First-principles data

| Formula | Symmetry | System | Functional | Calculated bandgap [eV] | expt. |
|---|---|---|---|---|---|
| Tl2NiI2Cl2 | Fmmm | - | hybrid DFT (HSE06) | 1.67 | - |
| chalcopyrite CuGaSe2 | I-42d | geometry: r2SCAN | G0W0@HSE06 | 1.70 | band gap 1.7 eV (chalcopyrite, direct) |
| Sr3Cr2O7 | Cmce | - | r2SCAN+U | 0.70 | - |
| Mg3Fe3O8 | R-3m | - | hybrid DFT (HSE06) | 0.32 | - |
| K6Co3Cl14 | P1 | - | r2SCAN+U+rVV10 | 0.47 | - |
| Sr3Lu4O9 | R3 | - | GW (G0W0@r2SCAN) | 5.64 | - |
| Rb2USb2S6 | C2/m | - | r2SCAN+rVV10 | 0.84 | - |
| LaVO4 | P2_1/c | geometry: r2SCAN | G0W0@r2SCAN, plus r2SCAN's shift by spin-orbit coupling | 5.49 | optical gap 3.4 eV (roughly, from a Tauc plot that assumes an indirect gap, at room temperature, by diffuse reflectance, on a polycrystal) |
| KCu3S2 | C2/m | geometry: r2SCAN | G0W0@HSE06 | 1.90 | band gap 1.46 eV (powder, UV-vis absorption) |
| marcasite-type RuSb2 | Pnnm | - | revTPSS | 0.00 | band gap 0.29 eV (orthorhombic marcasite-type, single crystal, electrical resistivity) |
| La2MgO4 | Cmce | - | GW (G0W0@r2SCAN) | 5.17 | - |
| Ag2GeS3 | Cmc2_1 | geometry: r2SCAN | G0W0@r2SCAN, plus r2SCAN's shift by spin-orbit coupling | 1.88 | optical gap 2.04 eV (extrapolated as for an indirect gap, at an unstated temperature, by diffuse reflectance, on a polycrystalline sample) |
| Ca3NS | C2/c | - | hybrid DFT (HSE06) | 0.85 | - |
| SrRuSbO6 | P-31m | chemically disordered alloy | hybrid DFT (HSE06) | 2.36 | - |
| Ti2NiRuSb2 | I-42d | - | GW (G0W0@r2SCAN) | 0.61 | - |
| Ag3VO4 | C2/c | on the r2SCAN structure | G0W0@r2SCAN, plus r2SCAN's shift by spin-orbit coupling | 2.18 | - |
| Na3NpF8 | I4/mmm | - | hybrid DFT (HSE06) | 3.34 | - |
| BiCuOSe | P4/nmm | - | GW (G0W0@r2SCAN) | 1.06 | band gap 0.8 eV (tetragonal ZrCuSiAs type, powder, 300 K, UV-Vis diffuse reflectance) |
| Rb2TlNp2O7 | C2 | - | DFT (r2SCAN) | 1.02 | - |
| Co3TeO8 | C2/m | - | r2SCAN+U+rVV10 | 1.04 | - |
| Na3VB6O13 | P212121 | on the r2SCAN structure | G0W0@HSE06 | 6.80 | - |
| Cu2HgSnSe2S2 | Fmm2 | - | GW (G0W0@HSE06) | 0.71 | - |
| inverse trirutile V2WO6 | - | - | GW (G0W0@r2SCAN) | 0.62 | - |
| Ca2InN2 | C2/m | - | DFT (r2SCAN) | 0.00 | - |